{"formula": "Mg₂LiNi intermetallic", "sg": "P4/mmm, No. 123", "xc": "PBEsol", "volume [Å³/atom]": 15.6}
{"formula": "NaAsS2", "sg": "Cc", "xc": "LDA", "volume [Å³/atom]": 21.2, "experimental value": "NaAsS2 (P21/c): volume = 23.13 Å³/atom (diffraction)"}
{"formula": "Sc₂LaBr₃At₆", "sg": "Cm, No. 8", "xc": "r²SCAN+D3(BJ)", "volume [Å³/atom]": 39.3}
{"formula": "Cr₂TiSiC₄", "sg": "P3m1, No. 156", "xc": "HSE06", "elastic constant C33 [GPa]": 308.5, "elastic constant C44 [GPa]": 69.52, "Poisson's ratio (Hill average)": 0.338, "longitudinal speed of sound in a polycrystal [km/s]": 8.524, "transverse speed of sound in a polycrystal [km/s]": 4.215, "elastic Debye temperature [K]": 639.5}
{"formula": "Ga3AlPAs3", "sg": "R3m", "case": "-1.2% biaxial strain in the (11-20) plane", "xc": "PET-OMAD-S (machine-learned potential)", "volume [Å³/atom]": 21.7}
{"formula": "lead zinc iodide (Pb₂ZnI₆)", "sg": "P3̄1m, No. 162", "xc": "rVV10", "elastic constant C13 [GPa]": 10.47, "elastic constant C33 [GPa]": 23.42, "elastic constant C44 [GPa]": 4.78, "Poisson's ratio (Hill average)": 0.327}
{"formula": "sodium molybdenum indium fluoride (NaMoIn₂F₆)", "sg": "Fm3̄m, No. 225", "xc": "LDA", "calculated band gap [eV]": 0.41}
{"formula": "SrCaCdTeO6", "sg": "Cm", "xc": "r2SCAN", "mean electron effective mass [m_e]": 0.39}
{"formula": "W₂Ru₅Cu intermetallic", "sg": "Amm2, No. 38", "xc": "r2SCAN", "phonon-limited resistivity at 300 K [μΩ cm]": 31.1}
{"formula": "Ni₂Co₂GeSi", "sg": "P4mm, No. 99", "xc": "PBEsol", "volume [Å³/atom]": 11.3}
{"formula": "L10 FeNi", "sg": "P4/mmm, No. 123", "case": "+2.4% shear strain between [001] and [100]", "xc": "PBEsol", "calculated band gap [eV]": 0.00}
{"formula": "PtNi₃ intermetallic", "sg": "R3̄m, No. 166", "case": "+1.5% shear strain between [1-100] and [0001]", "xc": "HSE06", "density of states within about 0.2 eV of the Fermi level [states/eV per atom]": 0.235, "spin polarisation near the Fermi level [%]": 0.06, "largest spin moment on one atom [μB]": 1.175}
{"formula": "zinc oxide (ZnO)", "xc": "r2SCAN", "remark": "doubtful: two programs disagree under PBEsol", "lattice thermal conductivity across the c axis at 300 K [W/(m K)]": 47.60, "experimental value": "thermal conductivity = 60 W/(m K) (wurtzite, in the basal plane)"}
{"formula": "nickel tin oxide (NiSnO₃)", "sg": "R3̄, No. 148", "case": "-0.75% uniaxial strain along [11-20]", "xc": "PET-OMat-S (machine-learned potential)", "remark": "without LO-TO splitting", "highest zone-center phonon frequency [cm-1]": 597}
{"formula": "zirconium tungsten molybdenum silicide (ZrW₂MoSi₈)", "sg": "Pmmm, No. 47", "xc": "PBEsol", "lowest optical phonon at the zone centre (negative if imaginary) [cm⁻¹]": 143.0, "electron-phonon coupling constant λ": 0.199, "electrons' mean free path at 300 K [nm]": 14.38}
{"formula": "tantalum titanium germanide (TaTiGe)", "sg": "P6̄2m, No. 189", "xc": "r2SCAN", "volume [Å³/atom]": 16.3}